Crystal	Symmetry	System	Method	Remark	Result	expt.
Fe3Ni2	I4/mmm	-	r²SCAN+rVV10	-	magnetic moment 1.91 μ_B/atom	Fe0.6Ni0.4 (alloy, Fm-3m): saturation moment per atom = 1.8 μB (experimental value quoted from Swartzendruber et al.)
Ni4AuIn	C2/m	at 2.5 GPa	DFT (PBEsol)	-	atomic volume 12.7 Å³ per atom	-
HgSc4As4Se	R3m	-	mBEEF	-	directional harmonic mean hole mass ⟨1/m_h*⟩⁻¹ 0.651 m_0	-
SnPd3Te6	R3m	-	DFT (PBEsol)	-	atomic volume 24.3 Å³ per atom	-
Y5Cu4Ga	P4/mmm	at 2 GPa	r2SCAN meta-GGA	-	dilatation ΔV/V -2.537 %	-
CaCdPH	R-3m	-	MS-B86bl	-	electron effective mass 0.48 m_0	-
CdSiF6	R-3	-	DFT (PBEsol)	-	atomic volume 12.5 Å³ per atom	-
Hg4Zn3Se2Te5	R3m	-	PET-OMat-S (machine-learned potential)	-	bulk modulus B 39 GPa	-
Sr2CaBr6	C2/m	-1.5% uniaxial strain along [001]	r²SCAN+D3(BJ)	-	atomic volume 33.6 Å³ per atom	-
Bi12ZrO20	I23	-	MACE-MPA-0 (machine-learned potential)	-	lowest optical phonon frequency at Γ (imaginary shown as negative) 10.13 cm-1	-
Co2N	P-31m	-	r2SCAN meta-GGA	-	atomic volume 8.9 Å³ per atom	Co2N (Pnnm): volume = 9.52 Å³/atom (diffraction)
LuBi	Pm-3m	-	DFT-LDA	doubtful	average Fermi velocity 4.436 10⁵ m/s	-